HSE06 hybrid DFT gives Cu3IrSc4 (P4/mmm) a C33 of 142.0 GPa, a C44 of 60.86 GPa, a Poisson's ratio from the Hill-averaged bulk and shear moduli of 0.285, an aggregate compressional wave velocity V_P of 5.065 km s⁻¹, a polycrystalline transverse sound velocity of 2.780 km s⁻¹ and an elastic Debye temperature θ_D of 357.7 K.
DFT-LDA predicts that KMnAs (P4/nmm) (remark: not the ground state) has a density of states N(E) averaged over approximately E_F ± 0.2 eV of 0.722 states/eV per atom, an electron spin polarization in an energy window around E_F of -29.17 % and a largest atomic spin magnetic moment of 1.770 μB. Measurements on it find an ordered moment of 4.03 μB (powder, for Mn, 14 K, neutron diffraction).
HSE06 hybrid DFT predicts that CaSrBa2S4 (P2/m) has a calculated lowest direct band-gap energy E_dir of 3.165 eV and a harmonic mean of the directional hole effective masses of 0.551 m₀.
PBEsol+DMFT gives MnNa2S2 (Ibam) (using the Na2CoS2 cell parameters) a maximum long-time d-shell magnetic moment in the paramagnetic phase of 4.630 μB and a max. instantaneous d moment of 4.670 μB.